When Cd3SSe2 (P3m1) is calculated with DFT-HSE06 (remark: doubtful: it includes the strain energy of another functional's geometry), the heat of formation is -0.75 eV/atom. We ran DFT-r2SCAN on Rh3Pt2Ni (C2/m) and found that its heat of formation is -0.02 eV/atom. When SrCu2O3 (Pmmn) is calculated with PBEsol+DMFT, the calculated band gap Eg is 1.22 eV. When TlBiS2 (R3m) is calculated with DFT-PBEsol, the electron effective mass m* is 0.17 m₀. We ran DFT (LDA) on Li4CdN2 (C2/m) (+2.4% equibiaxial strain in (0001), other strain components zero) (remark: doubtful) and found that its electron effective mass m* is 0.63 m₀. When Nb2Ni (Fmmm) (using the Nb2Pd cell parameters) is calculated with HISS, the compression modulus is 136 GPa. In the lab, CuCrS2 (R3m) shows an ordered moment of 2.37 μB (for Cr, by neutron diffraction). When CuCrS2 (R3m) is calculated with DFT-PBEsol, the density of states within about 0.2 eV of the Fermi energy is 0.476 states/eV per atom, the ⟨vF⟩ is 3.373 10⁵ m/s, the spin polarisation near the Fermi level is 90.84 % and the highest spin magnetic moment among all atomic sites is 2.897 μ_B. We ran SOGGA11 on Ge5SSe2Te2 (R-3m) and found that its mean atomic volume is 21.8 Å3/atom.